When orthorhombic disodium hexasulfide (NaS3) (space group Imm2, No. 44) is calculated with HSE06, the lowest zone-center optical phonon frequency (negative if imaginary) is 99.24 cm⁻¹.

When K2InF5 (space group P4/mmm) is calculated with r²SCAN, the lowest zone-center optical phonon frequency (negative if imaginary) is -66.44 cm⁻¹, the average high-frequency dielectric constant is 1.870, the polarization-averaged long-wavelength refractive index is 1.367 and the double refraction (ne − no) is 0.027.

When Na2HgS2 (space group I4/mmm) is calculated with HSE06 (remark: doubtful), the hole eff. mass (directional harmonic avg.) is 1.152 m0.

Experimentally, C (diamond, Fd-3m) has a thermal conductivity of 19.5 W/(cm K) (300 K). Experimentally, C (graphite, P63/mmc) has a thermal conductivity of 2000 W/(m K) (in the basal plane, bulk) and a thermal conductivity of 5.71 W/(m K) (along c, 300 K, pyrolytic). We ran r2SCAN+rVV10 on lonsdaleite (C) (space group P63/mmc) (started as lonsdaleite) and found that its lowest zone-center optical phonon frequency (negative if imaginary) is 538.1 cm⁻¹, its average lattice thermal conductivity at 300 K is 1828 W m⁻¹ K⁻¹, its κL perpendicular to c at 300 K is 1870 W m⁻¹ K⁻¹, its κph ∥ c at 300 K is 1743 W m⁻¹ K⁻¹ and its Tr(κL)/3 at 300 K with zero isotopic mass variance is 2364 W m⁻¹ K⁻¹.

When tetrataenite (NiFe) is calculated with PBEsol (remark: without LO-TO splitting), the highest phonon wavenumber at q = 0 (without LO–TO splitting) is 301 cm⁻¹.

We ran PBEsol on orthorhombic PbYAgS2Se (space group Cmcm, No. 63) and found that its average high-frequency dielectric constant is 10.87 and its polarization-averaged long-wavelength refractive index is 3.297.

We ran Hartree-Fock on TlCd2BO3BrCl (space group R3) and found that its elastic constant C33 is 24.79 GPa, its elastic constant C44 is 4.37 GPa, its Poisson's ratio (Voigt–Reuss–Hill average) is 0.329, its polycrystalline P-wave velocity is 3.092 km/s, its speed of sound (shear waves, polycrystal) is 1.561 km/s and its ΘD (elastic) is 170.6 K.

We ran PBEsol on cubic LaScAl2 (space group Fm-3m, No. 225) (in the LaScZn2 lattice) and found that its electron-phonon coupling parameter is 0.236 and its electron mean free path at 300 K is 8.667 nm.

When La2Ni3P4 (space group P-4m2) is calculated with PBEsol+DMFT, the long-time d-shell moment in the paramagnet (maximum over sites) is 0.051 Bohr magnetons, the maximum equal-time d-shell moment is 0.991 Bohr magnetons and the mass enhancement m*/m is 1.166.

When monoclinic Li2CdSnSe2Te2 (space group C2, No. 5) is calculated with r2SCAN+rVV10, the ΔEf is -0.8 eV per atom.

When rhombohedral Pt3Se8 (space group R-3, No. 148) is calculated with r²SCAN (remark: without LO-TO splitting), the highest phonon wavenumber at q = 0 (without LO–TO splitting) is 216 cm⁻¹.

When cubic dipalladium silicide (Pd2Si) (space group Fm-3m, No. 225) is calculated with PBEsol, the K0 is 182 GPa.

When tetragonal MnCo5P (space group P4/mmm, No. 123) is calculated with PBEsol, the ΔEf is -0.2 eV per atom.

When hexagonal palladium(IV) oxide (PdO2) (space group P63mc, No. 186) (+1.5% biaxial (0001) strain at constant perpendicular cell length) is calculated with PET-OMat-S+D3(BJ) (machine-learned potential), the strain energy Es is 5.826 meV atom⁻¹ and the mean in-plane normal stress in the tension-positive convention is 5.271 GPa.

We ran r²SCAN on Ba2HfTaO6 (space group Fm-3m) and found that its ΔEf is -3.4 eV per atom.

Measurements on unstrained SrSiO3 (C2/c) find a volume of 14.92 Å³/atom (293 K, diffraction). When SrSiO3 (space group Pm-3m) (-1.6% uniaxial strain along [110]) is calculated with PBEsol, the atomic volume is 10 Å^3/atom.

When cubic Li3Ga (space group Fm-3m, No. 225) is calculated with SevenNet-l3i5 (machine-learned potential) (remark: without LO-TO splitting), the highest phonon wavenumber at q = 0 (without LO–TO splitting) is 383 cm⁻¹.

We ran HSE06 on monoclinic LaYTa2O8 (space group C2, No. 5) and found that its calculated minimum direct band gap is 5.853 eV.

We ran r²SCAN on orthorhombic BaSrZn2O4 (space group Pmn21, No. 31) and found that its calculated density is 5.947 g/cm³, its average distance from each atom to its closest neighbor is 2.141 angstrom, its lattice parameter a is 3.412 angstrom, its lattice parameter b is 5.882 angstrom, its c is 11.68 angstrom and its average distance from Sr to its 7 nearest neighbors is 2.661 angstrom.

When rhombohedral MgCdTe2 (space group R3m, No. 160) (-2% uniaxial strain parallel to [0001]) is calculated with HSE06, the calculated minimum direct band gap is 2.140 eV, the strain energy Es is 2.134 meV atom⁻¹ and the uniaxial normal stress (compression negative) is -0.974 GPa.

We ran r²SCAN on NaCl-type indium monoarsenide and found that its electronic DOS in a window of about ±0.4 eV centered on the Fermi energy is 0.499 states/eV per atom and its maximum zone-centre vibrational frequency of the computational cell is 171.7 cm⁻¹.

We ran PBEsol on hexagonal TiRhGa (space group P63/mmc, No. 194) and found that its electron-phonon resistivity at 300 K is 23 micro-ohm cm.

When cubic Ba2ZnSeO6 (space group Fm-3m, No. 225) (under biaxial strain of +2.4% in the (001) plane) is calculated with HSE06, the atomic volume is 13 Å^3/atom.

When orthorhombic CdHg4Se4Te (space group Imm2, No. 44) is calculated with PET-OMat-S (machine-learned potential), the K0 is 40 GPa.

When triclinic PCl2Br (space group P1, No. 1) (in the AsCl2Br lattice) is calculated with rVV10, the average distance from each atom to its closest neighbor is 2.154 angstrom and the ⟨dNN⟩ (P site, 3-fold coordination) is 2.170 angstrom.

When rhombohedral RbAlIn2I6 (space group R3, No. 146) is calculated with WC, the calculated bandgap is 1.5 eV.

When NiP2 (C2/c) is measured, the formation enthalpy is -129 kJ/mol, or -0.4457 eV/atom (powder, thermochemical tables). When orthorhombic nickel diphosphide (NiP2) (space group Pnnm, No. 58) is calculated with TM, the ΔEf is -0.4 eV per atom.

When tetragonal HgSiN2 (space group I-42d, No. 122) (in the CdSiN2 lattice) is calculated with HSE06, the calculated bandgap is 1.8 eV.

When trigonal TiNbMo4 (space group P-3m1, No. 164) is calculated with PET-OMat-S (machine-learned potential), the G_Hill is 59.36 GPa, the Young's modulus (Voigt–Reuss–Hill average) is 162.8 GPa, the elastic constant C11 is 292.2 GPa, the elastic constant C12 is 165.7 GPa, the elastic constant C13 is 184.1 GPa and the elastic constant C33 is 247.7 GPa.

When tetragonal NaCl2 (space group I4/mmm, No. 139) is calculated with r²SCAN, the lowest zone-center optical phonon frequency (negative if imaginary) is 28.09 cm⁻¹, the average high-frequency dielectric constant is 2.603, the polarization-averaged long-wavelength refractive index is 1.613 and the double refraction (ne − no) is 0.433.

As measured, unstrained Au (Fm-3m) has a resistivity of 2.4 μΩ cm (300 K). When gold (Au) (under biaxial strain of -1.5% in the (111) plane) is calculated with PBEsol, the electron-phonon resistivity at 300 K is 2 micro-ohm cm.

When K2RuClBr5 (space group I4mm) is calculated with PBEsol, the atomic volume is 29 Å^3/atom.